Crystal  Space group  Case  experiment  Functional  Remark  Calculated band gap [eV]
tetragonal lanthanum scandate  I4/mcm, no. 140  -  LaScO3 (Pnma): band gap = 6.0 eV (onset of optical conductivity)  HSE06  -  4.71
tetragonal CuNiSc2V2  P4/mmm, no. 123  -  -  BLYP  -  0.00
orthorhombic LaMnSi2  Cmcm, no. 63  +2% biaxial strain in the (010) plane, other dimensions held  -  PBEsol  -  0.00
orthorhombic Ag2Mg  Immm, no. 71  -  -  r2SCAN  -  0.00
monoclinic zirconium silicate  P21/c, no. 14  -  ZrSiO4 (body-centred tetragonal, I41/amd): band gap = 6.5 eV (approximate experimental value)  HSE06@PBE  -  4.61
tetragonal ordered W0.75Mo0.25O3  P4, no. 75  -  -  PBE0@PBE  -  3.03
tetragonal C2SiW  P-4m2, no. 115  -  -  PBEsol  -  0.00
alpha-HgI2  P42/nmc  +1.2% biaxial strain in the (001) plane  unstrained HgI2 (red tetragonal, P42/nmc): band gap = 2.1 eV (300 K)  vdW-DF-cx  doubtful: it relaxed to a cell whose proportions differ from the given one's by over 8%  1.09
half-Heusler HfNiSi  -  +2.25% uniaxial strain along [001]  -  GW (G0W0@PBEsol)  -  1.17
orthorhombic AlB2N2P  Imm2, no. 44  -  -  LDA  -  0.00
orthorhombic AsNbTe4  Cmmm, no. 65  at 0.5 GPa  -  r2SCAN  -  0.00
Ti3V2CN4  R3m  at 12 GPa  -  PBE  -  0.00
orthorhombic ordered Si0.375Ge0.625  Pmm2, no. 25  -  -  r2SCAN  -  0.59
tetragonal BaCaO8W2  I-4, no. 82  at 15 GPa  -  r2SCAN+SOC  -  4.46
orthorhombic Cu6WZr  Pmm2, no. 25  -  -  PBE  -  0.00
greenockite (cadmium sulphide)  -  -  band gap = 2.45 eV (298 K)  HSE06@PBE  -  1.99
hexagonal OSeW  P-6m2, no. 187  -  -  rev-vdW-DF2  -  0.00
cubic zinc sulphate  F-43m, no. 216  -  -  HSE06@PBE  -  6.47
rhombohedral ordered Ge0.9Si0.1  R3m, no. 160  -2.4% biaxial strain in the (0001) plane  -  mBJ  -  0.79
MgCd2Se3  P21  +1% uniaxial strain along [010], other dimensions held  -  HSE03  -  1.96
rhombohedral Co4Li2ScTa  R-3m, no. 166  on the lattice of Li2ScTaRh4  -  rSCAN  -  0.00
2H-aluminum phosphide  -  at 1 GPa  AlP (zincblende, F-43m) at ambient pressure: band gap = 2.41 eV (298 K, indirect)  GW (G0W0@PBE)  -  2.77
Nb2Se7Ta2Te  -  2D form  -  WC  -  0.00
BiInAsSb  R3m  on the lattice of BiAlAsSb  -  PBEsol  -  0.00